Calculated properties

formula; symmetry; system; method; mean atomic volume [Å^3/atom]; measured
intermetallic Ir4Pd2InGa5; I4/mmm; -; DFT (r2SCAN); 15; -
Hg6S2Te3Se; P1; -; PET-MAD-S 1.6 (machine-learned potential); 31; -
intermetallic Mo2RhNi; P4/mmm; -; DFT-PBEsol; 14; -
Ca2ScTaO6 (calcium scandium tantalum oxide); R-3; -; MS0; 13; -
Mo2AlC MAX phase; -; -; PET-OMat-S (machine-learned potential); 13; -
Al3In3SbAs5; Cm; -; hybrid DFT (HSE06); 27; -
TiAuZn2; Fm-3m; -; vdW-DF-cx; 15; -
6H-ZnS; P63mc; at 1.5 GPa; r2SCANh; 19; ZnS (10-layer polytype, P63mc) at ambient pressure: volume = 19.76 Å³/atom (diffraction)